Computed values

- BiSb3S4Te2 (Cm): MACE-MPA-0+D3(BJ) (machine-learned potential) volume 26.6 Å³/atom
- CrFe4Cu (F-43m): HSEsol volume 13.5 Å³/atom
- hexagonal AlB2 (P6/mmm): LDA volume 8.2 Å³/atom
- hexagonal WC (P-6m2): HSE06 volume 10.3 Å³/atom; vs experiment: volume 10.38 Å³/atom (diffraction)
- tetragonal Ni2CuZn4 (I4/mmm): GGA-PBEsol volume 13.0 Å³/atom
- rhombohedral CdZn3S2Te2 (R3m): GGA-PBEsol volume 24.7 Å³/atom
- cubic Be5Zn (F-43m): MACE-MPA-0 (machine-learned potential) volume 8.8 Å³/atom
- PtTe (R-3m): LDA volume 22.1 Å³/atom; vs experiment: volume 22.65 Å³/atom (diffraction)
- V4Ni (C2/m), -3% biaxial strain in the (001) plane: PET-OMat-S (machine-learned potential) volume 12.6 Å³/atom
- tetragonal KAgH2F4 (I422): PET-MAD-S 1.6 (machine-learned potential) volume 12.1 Å³/atom
- V4C3 (C2/m): r²SCAN volume 9.9 Å³/atom
- hexagonal RuCu3 (P-6m2): mBEEF volume 12.1 Å³/atom
- Hf2PdSi2 (Immm): GGA-PBEsol volume 16.2 Å³/atom
- tetragonal CaMgZn2Al (I-4m2), biaxially strained by -1.5% in the (001) plane: SOGGA volume 19.9 Å³/atom
- hexagonal CuAlBi (P63mc): r²SCAN volume 21.5 Å³/atom
- Mg2SSe (I-42d): GGA-PBEsol volume 24.3 Å³/atom
- BaRhNiGa2 (I-4m2): TM volume 19.7 Å³/atom
- orthorhombic Nb4Mo3Pt (Pmmm), biaxially strained by +1.5% in the (001) plane: GGA-PBEsol volume 16.6 Å³/atom
- rhombohedral Al7As5Sb2 (R3m), 6 GPa: GFN1-xTB (tight binding) volume 21.1 Å³/atom
- cubic Mg3CdTe4 (P-43m), -1.5% uniaxial deformation along [111]: HSE06 volume 33.9 Å³/atom
- Ga2TeS (P63mc), at 2 GPa: r2SCAN+D3(BJ) volume 24.4 Å³/atom
- tetragonal BaTiN2 (P4/nmm): LDA volume 15.3 Å³/atom
- GeP (R3m): optB88-vdW volume 22.7 Å³/atom; vs experiment: GeP (C2/m): volume 20.75 Å³/atom (90 K, diffraction)
- rhombohedral In5P2AsSb2 (R3m): GGA-PBEsol volume 29.5 Å³/atom